Computed values

With r2SCAN+rVV10, we obtain for Sr3As4 (Fdd2, No. 43) a volume of 28 Å³ per atom. In experiments on Sr3As4 (Fdd2), the volume is 28.30 Å³/atom (diffraction).
With GGA-PBE, we obtain for Sr2PdO3 (Immm, No. 71) a volume of 15 Å³ per atom. Experimentally, it has a volume of 15.05 Å³/atom (diffraction).
Calculations on Cr6NiPt (Pm-3, No. 200) with r²SCAN yield a volume of 13 Å³ per atom.
Calculations on Mg4TiSi3O12 (P1, No. 1) with HSE yield a volume of 11 Å³ per atom.
With r2SCAN+U, we obtain for ferric titanate (P-1, No. 2) a volume of 11 Å³ per atom. As measured, Fe2TiO5 (C2/c) has a volume of 10.43 Å³/atom (diffraction).
With r2SCAN+rVV10, we obtain for BiSn2S2Br3 (Cmc21) a volume of 29 Å³ per atom.
With r²SCAN, we obtain for K7Gd4Cu4Mo8O40 (P1, No. 1) a volume of 15 Å³ per atom.
With r2SCAN+U+rVV10, we obtain for MnCr2O8 (P-3, No. 147) a volume of 13 Å³ per atom.
Calculations on ferroelectric lithium tantalate (R3c, No. 161) with r²SCAN yield a volume of 11 Å³ per atom. As measured, it has a volume of 10.56 Å³/atom (diffraction).
With r2SCAN+rVV10, we obtain for Li4TiS4 (I222, No. 23) (no spin) a volume of 20 Å³ per atom.
With r²SCAN, we obtain for ZrFe4Be4Al4 (I4/mmm, No. 139) a volume of 12 Å³ per atom.
Calculations on PbGeF8 (R-3, No. 148) with r²SCAN yield a volume of 14 Å³ per atom.
Calculations on Li2MnCl4 (C2/m, No. 12) with r²SCAN yield a volume of 20 Å³ per atom.
With r2SCAN+rVV10, we obtain for FeIn2O4(OH) (R3m, No. 160) a volume of 11 Å³ per atom.
With r²SCAN, we obtain for Sc2VReC4 (P-6m2, No. 187) a volume of 11 Å³ per atom.
Calculations on RbCuF4 (Cmcm) with r²SCAN yield a volume of 14 Å³ per atom.
With r2SCAN+rVV10, we obtain for Lu3Zn2P3S2 (R3m, No. 160) (no spin) a volume of 21 Å³ per atom.
Calculations on ordered Cs0.5K0.5TcN2 (I-4, No. 82) with r²SCAN yield a volume of 19 Å³ per atom.
With r²SCAN, we obtain for mercury telluride (C2/c, No. 15) a volume of 33 Å³ per atom. Measurements on HgTe (F-43m) find a volume of 33.85 Å³/atom (diffraction).
With r²SCAN, we obtain for LiCu(CN)2 (P31m, No. 157) a volume of 12 Å³ per atom.
With HSE, we obtain for Na2LiSb (F-43m, No. 216) a volume of 23 Å³ per atom.
With GGA-PBE, we obtain for CaGaN (P4/nmm, No. 129) a volume of 16 Å³ per atom. In the lab, it shows a volume of 16.05 Å³/atom (diffraction).
With r2SCAN+rVV10, we obtain for Li2Al2SeSCl4 (P-1, No. 2) a volume of 22 Å³ per atom.
Calculations on Hf2ZnAl3 (R-3m) with r²SCAN yield a volume of 17 Å³ per atom.